Simulation summary

compound	symmetry	case	functional	remark	result	lab value
MgLi2TiS4	I-42m, tetragonal	-	r²SCAN	-	GH 15.56 GPa; Young's modulus (Voigt–Reuss–Hill average) 41.55 GPa; C11 60.44 GPa; C12 39.42 GPa; C13 33.50 GPa	-
Sn4CGe3	P3m1, trigonal	-	LDA	doubtful: it includes the strain energy of another functional's geometry	E_f 0.45 eV atom⁻¹	-
chalcopyrite copper gallium telluride	-	+3% axial strain in the [100] direction	r²SCAN	-	electron effective mass 0.07 m_e	-
C4F12O5Sb2	C2/c, monoclinic	under 4 GPa	DD-PBE0	-	theoretical band-gap energy 8.79 eV	-
PbTa7O9	P4/mmm, tetragonal	-	HSE06	-	K0 240 GPa	-
bismuth indate (BiInO3)	Pna2_1, orthorhombic	-0.8% axial strain in the [010] direction	r²SCAN	-	length of lattice vector a 5.996 angstrom; lattice parameter b 5.592 angstrom; lattice constant c 8.434 angstrom; ρ 8.733 g/cm3; avg. NN distance rNN 2.163 angstrom; distance from oxygen to the closest atom in its first coordination shell 2.143 angstrom	BiInO3 (Pna21): a = 5.955, b = 5.602, c = 8.386 Å (diffraction, on the paper's own axes)
Al3NbO7	Pnma	-	PBEsol	-	volume 12.6 Å³/atom	-
Rb2HfCl4Br2	C2/m, monoclinic	keeping the Cs2HfCl4Br2 lattice	r²SCAN	doubtful	electron effective mass 2.11 m_e	-